With SevenNet-0 (machine-learned potential), we obtain for Zn5MgO6 in Cm, monoclinic a wavenumber of the lowest-lying optical phonon at the Brillouin zone centre (negative if imaginary) of 80.10 cm^-1. Calculations on MnFe2Ni3 in Pmmm with DFT-PBEsol yield a total magnetic moment per atom of 1.40 Bohr magnetons per atom. With PET-OMAD-S (machine-learned potential), we obtain for NbTa2P3 in P-6m2, hexagonal an average volume per atom of 15.5 A^3/atom. In the lab, VS (P63/mmc) shows a volume of 14.21 Å³/atom (diffraction). With PET-OMat-S (machine-learned potential), we obtain for NiAs-type vanadium monosulfide in P6_3/mmc, hexagonal an average volume per atom of 13.3 A^3/atom.